Simulation summary

* scandium vanadium chromium oxide (ScVCr₂O₆) (R3, No. 146): DFT-r2SCAN (remark: not the ground state) cell length a 5.105 Å, unit-cell edge length c 13.72 Å, crystal density 4.759 g cm⁻³, ⟨dNN⟩ 1.985 Å
* ordered ScNbFeSi₀.₅Ge₁.₅ (Cm, No. 8): SG4 theoretical VBM–CBM gap 0.00 eV
* Sr₂BaAsPO₈ (R3m, No. 160): mBEEF strong-absorption onset (α = 10 μm⁻¹) 6.338 eV, power reflection coefficient at 589 nm 7.961 %, n(589 nm) 1.786, absorption index k at 589 nm 0.000, n(193 nm) 2.202, absorption index k at 193 nm 0.169
* intermetallic YPd₂Pb₂ (I4/mmm, No. 139): DFT-HSE06 DOS near EF (about ±0.2 eV) 0.409 states/eV per atom
* intermetallic Sc₄Au₃Zn (P4/mmm, No. 123): BEEF-vdW formation energy -0.66 eV/atom
* intermetallic IrPt (I4₁/amd, No. 141): DFT-PBEsol ΘD (elastic) 360.0 K
* rhombohedral Bi₂Se₃ (R3̄m, No. 166), +1.5% uniaxial strain along [1-100]: GFN1-xTB (tight binding) mean atomic volume 25.8 A^3/atom; vs observed: unstrained Bi2Se3 (R-3m): volume 28.38 Å³/atom (diffraction)
* intermetallic Ru₂Co₄Cu (R3m, No. 160): DFT-r2SCAN magnetic moment per atom 1.25 μB/atom
* TiNi4Zn2Ge (P4/mmm), P4/mmm order with 67% unlike pairs: DFT-r2SCAN theoretical VBM–CBM gap 0.00 eV
* Li₃La₃Pd₂PtSi₃ (Imm2, No. 44), on the lattice of Li3Sc3Pd2PtSi3: DFT-PBEsol theoretical VBM–CBM gap 0.24 eV
* Ti2Co3Ir (R-3m), +3.38% shear strain between [11-20] and [0001]: TM theoretical VBM–CBM gap 0.00 eV
* ordered Mg₀.₁₂₅Cd₀.₁₂₅Hg₀.₅Zn₀.₂₅Te (Cm, No. 8): SG4 theoretical VBM–CBM gap 0.00 eV
* sodium strontium beryllium fluoride (Na₂SrBe₂F₈) (R3̄m, No. 166), +3.6% shear strain between [11-20] and [1-100]: DD-PBE0 theoretical VBM–CBM gap 13.04 eV
* Gd₂CN₂O₂ (P3̄m1, No. 164), +1.5% biaxial strain in the (0001) plane: DFT-r2SCAN directional harmonic mean hole mass ⟨1/mh*⟩⁻¹ 3.117 m₀, highest spin moment of any atom 6.921 μB, elastic strain energy 4.030 meV/atom, average in-plane normal stress (+ tensile, − compressive) 2.892 GPa
* In₆Se₅S (P3m1, No. 156): PET-OMAD-S+D3(BJ) (machine-learned potential) mean atomic volume 26.8 A^3/atom
* cesium lead iodide (CsPbI₃) (Cmcm, No. 63), +0.8% biaxial strain in the (001) plane: DFT-PBEsol median energy of optical transitions 4.506 eV, elastic strain energy 0.348 meV/atom, average in-plane normal stress (+ tensile, − compressive) 0.165 GPa
* yttrium iron germanide (YFe₂Ge₂) (I4/mmm, No. 139), +0.75% biaxial strain in the (001) plane: DFT-r2SCAN (remark: doubtful: it relaxed to a cell whose proportions differ from the given one's by over 8%) magnetic moment per atom 1.06 μB/atom
* C₅H₅ClISb (P2₁/m, No. 11): rVV10 directional harmonic mean hole mass ⟨1/mh*⟩⁻¹ 0.828 m₀
* tungsten arsenide (WAs) (Pnma, No. 62), +2% biaxial strain in the (001) plane: CHGNet 0.3.0 (machine-learned potential) mean atomic volume 17.0 A^3/atom
* Ag3PS4 (Pmn21), -3.6% uniaxial strain along [010]: PBEsol+D3 theoretical VBM–CBM gap 1.24 eV; vs observed: unstrained Ag3PS4 (Pmn21): band gap 2.43 eV (powder, diffuse reflectance)
* intermetallic Ti₂TaCu₆ (P6/mmm, No. 191), at 4.5 GPa: PET-OMAD-S (machine-learned potential) mean atomic volume 12.6 A^3/atom
* rock-salt HgSe (Fm3̄m, No. 225), started as I4/mmm: OFR2 formation energy -0.13 eV/atom; vs observed: HgSe (sphalerite, F-43m): formation enthalpy -58.6 kJ/mol
* Cs₂NaNF₆ (Fm3̄m, No. 225): RPA@r2SCAN formation energy -1.57 eV/atom
* HfPtSe2Te2 (P-3m1): DFT (LDA) DOS near EF (about ±0.2 eV) 0.219 states/eV per atom